Within HISS, a Zr-on-Ca substitution (Zr$_\text{Ca}$) (10-fold site) in Ca$_{3}$OSi (space group Imma, orthorhombic) (site fraction 1/18) (remark: doubtful: the moment doesn't fit the electron count, so bands are partly filled on this k-mesh) is found to have a calculated widest gap near the Fermi level of 0.399 eV, a calculated gap between filled and empty levels of 0.000 eV, a net spin moment of the cell of 1.25 μB and a largest spin moment on one atom of 0.532 μB. When undoped Ca3OSi (Imma) is measured, the band gap is 0.87 eV (powder, diffuse reflectance).
Within r2SCAN+SOC, an Ag-on-Fe substitution (Ag$_\text{Fe}$) in CsCl-type iron monosilicide (12.5% Ag substitution) (remark: doubtful) is found to have a density of states within about 0.4 eV of the Fermi level of 0.481 states/eV per atom.